orthorhombic W5Ag (space group Cmmm) was studied in DFT (PBEsol), where its E_form equals 0.45 eV per atom.
tetragonal Ga2AlPAs2 (space group I-4m2) ((001) in-plane biaxial strain of +0.8%) was studied in DD-r2SCANH, where its calculated minimum direct band gap equals 2.107 eV.
4H-Au (P63/mmc before relaxation) was studied in rSCAN, where its DOS near EF (about ±0.2 eV) equals 0.274 states/eV per atom.
Within EAM (force field), cubic TiNiCuAl (space group F-43m) (pressure: 4 GPa) (remark: without LO-TO splitting) is found to have a top zone-centre optical mode of 272 1/cm.
Within DFT (r2SCAN), orthorhombic ordered In0.2Al0.8Sb (space group Imm2) ((001) plane strained biaxially by +3%, remaining dimensions unchanged) (remark: doubtful) is found to have a direction-averaged optical dielectric constant of 11.60 and a static refractive index n(0) averaged over directions of 3.405.
Within PET-MAD-S 1.6 (machine-learned potential), YPt3Ge (space group P4mm) (remark: without LO-TO splitting) is found to have a top zone-centre optical mode of 296 1/cm.
PdCo8 (space group I4/mmm) was studied in vdW-DF2, where its DOS near EF (about ±0.2 eV) equals 1.163 states/eV per atom, its spin polarization ratio near the Fermi energy equals -75.13 % and its largest local magnetic moment (spin contribution) equals 1.716 Bohr magnetons.
tetragonal Co2B (space group I4/mcm) (pressure: 8 GPa) was studied in r2SCAN+SOC, where its DOS near EF (about ±0.2 eV) equals 0.512 states/eV per atom, its largest local magnetic moment (spin contribution) equals 1.365 Bohr magnetons and its largest orbital moment magnitude on any atom equals 0.035 Bohr magnetons. Experimentally, Co2B (tetragonal CuAl2-type, I4/mcm) at ambient pressure has an ordered moment of 0.8 μB (for Co).
Within PET-MAD-S 1.6 (machine-learned potential), cubic K2SnWO6 (space group Fm-3m) is found to have a mean atomic volume of 12.7 Å³/atom.
SrMg2In2 (space group I4/mmm) was studied in PET-MAD-S 1.6 (machine-learned potential) (remark: doubtful: it relaxed to a cell whose proportions differ from the given one's by over 8%), where its mean atomic volume equals 28.7 Å³/atom.
Within DFT-LDA, tetragonal ordered BaZr0.5Ti0.5N2 (space group P4mm) ((001) in-plane biaxial strain of +2.4%) is found to have a strain energy of 13.13 meV/atom and an avg. in-plane stress (+ = tension) of 5.361 GPa.
trigonal TeBiI (space group P3m1) was studied in PET-MAD-S 1.6+D3(BJ) (machine-learned potential), where its E_form equals -0.55 eV per atom. Experimentally, TeBiI (P3m1) has a formation enthalpy of -82.58 kJ/mol (298 K, EMF data of Aliev and Babanly 2008).